Within r2SCAN, a Rh dopant on a Co site (Rh$_\text{Co}$) in FeCoSi in #189 (1 in 9) is found to have a density of states N(E) averaged over approximately E$_{F}$ ± 0.4 eV of 0.498 states/eV per atom, a degree of spin polarisation around E$_{F}$ of -58.39 %, a net μ$_{spin}$ per cell of 27.82 Bohr magnetons and a largest atomic spin magnetic moment of 2.688 Bohr magnetons.
Within optPBE-vdW, an As dopant on a Fe site (As$_\text{Fe}$) (next to 4 Fe and 4 Ga) in D03 Fe$_{3}$Ga (1 in 24) (remark: doubtful: it includes the strain energy of another functional's geometry) is found to have a substitutional energy of 1.15 eV.
Within HSE06, Li2SnS3 in Cc is found to have a V/N of 22.1 Å3/atom. Experiment gives Li2SnS3 (C2/c) a volume of 18.06 Å³/atom (296 K, diffraction).
Ta$_{2}$W$_{2}$VC$_{5}$ in #139 was studied in HSE06, where its density of states N(E) averaged over approximately E$_{F}$ ± 0.4 eV equals 0.376 states/eV per atom.
Within r2SCAN, a neutral Co vacancy (V$_\text{Co}$) in TiIrCoAl in #99 (32-atom cell) (remark: doubtful: the cells may be in different spin or electronic states, so their differences needn't come from the stated change) is found to have a density of states N(E) averaged over approximately E$_{F}$ ± 0.4 eV of 0.408 states/eV per atom and a net μ$_{spin}$ per cell of 5.433 Bohr magnetons.
Within MACE-MPA-0 (machine-learned potential), Lu$_{6}$IrTe$_{2}$ in #189 is found to have a V/N of 25.6 Å3/atom.
Within HSE06, a neutral Sr vacancy (V$_\text{Sr}$) (14-fold site) in Ba$_{4}$Sr$_{5}$Ir in #139 (30-atom cell) is found to have a density of states N(E) averaged over approximately E$_{F}$ ± 0.4 eV of 0.968 states/eV per atom.
Within HSE06, a (001)-oriented B19 VPt surface (4.7 Å film) (remark: doubtful: it includes the strain energy of another functional's geometry) is found to have a specific surface energy of 2.17 J/m².